{"formula": "AsCl3 (butter of arsenic)", "sg": "P2_1/c", "case": "at a pressure of 8 GPa", "xc": "TM", "mean electron mass [m_e]": 1.28}
{"formula": "Rb2MgF2I2", "sg": "I4/mmm", "xc": "PBEsol+D3(BJ)", "mean electron mass [m_e]": 0.36}
{"formula": "Sr2CaMgCl8", "sg": "Cmmm", "case": "+2% (100) biaxial strain", "xc": "r²SCAN", "calculated band gap [eV]": 5.46}
{"formula": "ordered PbSe0.8Te0.2", "sg": "R3m", "xc": "SevenNet-0 (machine-learned potential)", "lowest optical phonon at the zone centre (negative if imaginary) [cm⁻¹]": 12.05}
{"formula": "Ni7Au2", "sg": "P-62m", "xc": "SCAN+rVV10", "remark": "doubtful: it includes the strain energy of another functional's geometry", "energy of formation [eV/atom]": 0.14}
{"formula": "Zr5GaSn2", "sg": "I4/mcm", "xc": "PET-OMat-S (machine-learned potential)", "bulk modulus [GPa]": 106}
{"formula": "RuPd2NiSi4", "sg": "Pm", "case": "+1% [010] uniaxial strain, lateral dimensions fixed", "xc": "HSE06", "calculated band gap [eV]": 0.00}
{"formula": "MoPd5Si4", "sg": "P4/mmm", "xc": "MS-B86bl", "calculated band gap [eV]": 0.00}
{"formula": "SnHg2STe2", "sg": "P-3m1", "xc": "LDA", "density of states within about 0.2 eV of the Fermi level [states/eV per atom]": 0.299}
{"formula": "AgInP2SeS5", "sg": "P1", "xc": "r2SCAN+D3(BJ)", "energy of formation [eV/atom]": -0.47}
{"formula": "wolframite-type scandium orthotantalate", "case": "uniaxial strain ∥ [010]: +1.2%", "xc": "PBEsol", "volume [Å³/atom]": 11.7}
{"formula": "Ni4Au2Ag3", "sg": "C2/m", "xc": "PBEsol+DMFT", "largest lasting moment of a d shell in the paramagnet [μB]": 0.475, "largest instantaneous moment of a d shell [μB]": 1.009, "mass enhancement of the quasiparticles": 2.986}
{"formula": "YZn2Al", "sg": "P6_3/mmc", "xc": "PET-MAD-S 1.6 (machine-learned potential)", "remark": "without LO-TO splitting", "top optical phonon [cm-1]": 294}
{"formula": "NaCl-type stannous selenide", "xc": "r²SCAN", "energy of formation [eV/atom]": -0.41, "experiment": "SnSe (Pnma): formation enthalpy -21.7 kcal/mol (298 K, hot-zone calorimetry)"}
{"formula": "SrV10O15", "sg": "Cmce", "case": "+1% uniaxial strain along [010]", "xc": "PBEsol", "lattice constant a [Å]": 11.35, "lattice constant b [Å]": 9.625, "lattice constant c [Å]": 9.282, "density [g/cm³]": 5.484, "mean distance to the nearest neighbour [Å]": 1.955, "shortest distance from O to its first shell of neighbours [Å]": 1.876, "experiment": "SrV10O15 (Cmce): a = 11.574, b = 9.915, c = 9.324 Å (diffraction, on the paper's own axes)"}
{"formula": "C2F6Se", "sg": "P2_1/m", "case": "at a pressure of 3 GPa", "xc": "rev-vdW-DF2", "remark": "doubtful: two programs disagree under rev-vdW-DF2", "volume [Å³/atom]": 12.2}